NbCr2RuC2 (P4mm) was studied in DFT (PBE), where its ρ_calc equals 7.909 g/cm^3, its average nearest-neighbor distance equals 1.980 Å, its a-axis lattice constant equals 3.088 Å, its lattice parameter c equals 7.087 Å and its average distance from C to the nearest atom equals 1.895 Å.

Within DFT (PBEsol), MnFe3Ni3Co (Pmm2, #25) (superlattice period 2 + 2) is found to have a ρ_calc of 8.667 g/cm^3, an average nearest-neighbor distance of 2.395 Å, an a-axis lattice constant of 4.013 Å, a cell parameter along the b axis of 8.038 Å, a lattice parameter c of 5.434 Å and a mean nearest-neighbour (NN) distance of iron for a coordination number of 8 of 2.424 Å.

CoPdNi (P3m1) was studied in DFT (PBEsol), where its ρ_calc equals 10.34 g/cm^3, its average nearest-neighbor distance equals 2.469 Å, its a-axis lattice constant equals 2.590 Å, its lattice parameter c equals 6.197 Å and its mean nearest-neighbour (NN) distance of palladium for a coordination number of 12 equals 2.606 Å.

rutile TiO2 was studied in DFT (PBE), where its ρ_calc equals 4.135 g/cm^3, its average nearest-neighbor distance equals 1.962 Å, its a-axis lattice constant equals 4.648 Å, its lattice parameter c equals 2.970 Å and its mean nearest-neighbour (NN) distance of titanium for a coordination number of 6 equals 1.976 Å. In the lab, it shows a density of 4.23 g/cm³ (rutile, from specific gravity) and a = 4.594, c = 2.959 Å (rutile).